DFT results

DFT (r2SCAN) predicts that Ho2AgBiO6 in R3 has a ΔHf of -2.3 eV atom⁻¹.
DFT (r2SCAN) predicts that CsTaB2O6 in Pmn21 has a ΔHf of -2.8 eV atom⁻¹.
DFT (r2SCAN) predicts that CaPb3Te4 in Pm-3m has a ΔHf of -0.9 eV atom⁻¹.
DFT (r2SCAN) predicts that CMTC (HgCd(SCN)4) in I-4 has a ΔHf of 0.2 eV atom⁻¹.
r²SCAN+rVV10 predicts that TaReTcSb in P4/nmm has a ΔHf of -0.1 eV atom⁻¹.
DFT (r2SCAN) gives K2NaSi3B2O10Cl in P1 a ΔHf of -2.7 eV atom⁻¹.
r²SCAN+rVV10 gives Hg2Sn3S8 in C2/m a ΔHf of -0.4 eV atom⁻¹.
DFT (r2SCAN) predicts that lanthanum diiodide (LaI2) in I4/mmm has a ΔHf of -1.6 eV atom⁻¹.
DFT (PBEsol) predicts that NaSn in P4/mmm has a ΔHf of -0.2 eV atom⁻¹. Experiment gives NaSn (I41/acd) a formation enthalpy of -46.02 kJ/mol (298 K, acid solution calorimetry).
hybrid DFT (HSE06) predicts that Hf7O10F8 in Pc has a ΔHf of -3.7 eV atom⁻¹.
DFT (r2SCAN) gives BaCaO2 in P4/mmm a ΔHf of -2.8 eV atom⁻¹.
DFT (PBE) gives LuCuHgSe3 in R3m a ΔHf of -0.8 eV atom⁻¹.
DFT (r2SCAN) predicts that skutterudite cobalt triantimonide has a ΔHf of -0.1 eV atom⁻¹. As measured, CoSb3 (Im-3) has a formation enthalpy of -16 kcal/mol (single crystal, 298 K).
DFT (r2SCAN) gives RbLuF4 in Cmcm a ΔHf of -3.9 eV atom⁻¹.
r²SCAN+rVV10 predicts that lanthanum copper oxysulfide (LaCuOS) in P4/nmm has a ΔHf of -2.3 eV atom⁻¹.
DFT (PBEsol) gives BeGeF4 in Pmn21 a ΔHf of -2.6 eV atom⁻¹.
DFT (LDA) gives Pb2TeSe in R-3m a ΔHf of -0.4 eV atom⁻¹.
DFT (r2SCAN) predicts that ScVPt6 in Fm-3m has a ΔHf of -0.8 eV atom⁻¹.
r²SCAN+rVV10 gives Hg3Ta2O2F8 in P-1 a ΔHf of -2.6 eV atom⁻¹.
r²SCAN+rVV10 gives H8Si7O3F6 in P1 a ΔHf of -1.6 eV atom⁻¹.
DFT (r2SCAN) gives CaLa3H2 in R3m a ΔHf of -0.3 eV atom⁻¹.
DFT (r2SCAN) predicts that rock-salt TaC in Fm-3m has a ΔHf of -0.7 eV atom⁻¹. In experiments on it, the formation enthalpy is -144.1 kJ/mol (compiled thermochemical value).
DFT (r2SCAN) predicts that SrCa3Pt in Pm-3m has a ΔHf of -0.5 eV atom⁻¹.
DFT (r2SCAN) predicts that Rb2PdO2 in Immm has a ΔHf of -1.1 eV atom⁻¹.